Computed values

Within PET-OMat-S (machine-learned potential), Fe5Co2Ni (I4/mmm) is found to have a compression modulus of 169 GPa.

Within PET-OMat-S (machine-learned potential), trigonal Pd2AuCuSn4 (P-3m1) (constrained to the Co2AuCuSn4 lattice) is found to have a compression modulus of 146 GPa.

Lu4InGaN2 (P-6m2) was studied in DFT (r2SCAN), where its compression modulus equals 106 GPa.

Within DFT (r2SCAN), hexagonal ZrScZn4 (P63mc) (constrained to the ScAgZn4 lattice) is found to have a compression modulus of 123 GPa.

orthorhombic HfSn2GeO8 (Cmmm) was studied in DFT-PBEsol, where its compression modulus equals 207 GPa.

monoclinic Zn2Si2Bi3Sb (C2) was studied in DFT (r2SCAN), where its compression modulus equals 48 GPa.

Within DFT-PBEsol, tetragonal Zr3NbFe2 (P4/mmm) (constrained to the Ti3NbFe2 lattice) is found to have a compression modulus of 294 GPa.

Within DFT (r2SCAN), Ag2Zn3In3 (R32) (on the lattice of Ag2Zn3Al3) is found to have a compression modulus of 175 GPa.

orthorhombic MgCrFe2B4 (Pmmm) was studied in SevenNet-0 (machine-learned potential), where its compression modulus equals 329 GPa.

Within DFT-PBEsol, monoclinic NiV2S4 (C2/m) is found to have a compression modulus of 120 GPa.

Within PET-MAD-S 1.6 (machine-learned potential), In5GaAs4Sb2 (Pmm2) is found to have a compression modulus of 52 GPa.

Ta4Ir (I4/m) was studied in PET-OMat-S (machine-learned potential), where its compression modulus equals 224 GPa.

Within rVV10, rhombohedral La3Te4 (R-3m) is found to have a compression modulus of 30 GPa. Experiment gives La3Te4 (I-43d) a bulk modulus of 50 GPa (experimental value quoted in Table 1).

Within DFT-PBEsol, TiMnPt2 (P4/mmm) is found to have a compression modulus of 205 GPa.

Within DFT (LDA), MgCdSe2 (P4/mmm) is found to have a compression modulus of 75 GPa.

Within PET-OMat-S (machine-learned potential), orthorhombic CuCoSnSe4 (Imma) is found to have a compression modulus of 69 GPa.

rhombohedral Lu6TeO12 (R-3) was studied in DFT-PBEsol, where its compression modulus equals 160 GPa.

tetragonal WFeIr2 (P4/mmm) (constrained to the NbFeIr2 lattice) was studied in MACE-MPA-0 (machine-learned potential), where its compression modulus equals 246 GPa.

Co5Pd2Ni (R3m) was studied in PET-OMat-S (machine-learned potential), where its compression modulus equals 185 GPa.

orthorhombic CaYCo2Si (Imm2) (constrained to the CaYCo2Ga lattice) was studied in DFT (r2SCAN), where its compression modulus equals 74 GPa.

Within DFT-PBEsol, tetragonal Rb2CaF2I2 (I4/mmm) is found to have a compression modulus of 20 GPa.

cubic LiPt3 (Pm-3m) (constrained to the ErPt3 lattice) was studied in PET-OMat-S (machine-learned potential), where its compression modulus equals 60 GPa.

Within DFT-PBEsol, trigonal NaGeBiTe3 (P3m1) is found to have a compression modulus of 35 GPa.

orthorhombic ZrBi2Sb (Cmc21) was studied in MACE-MPA-0 (machine-learned potential), where its compression modulus equals 71 GPa.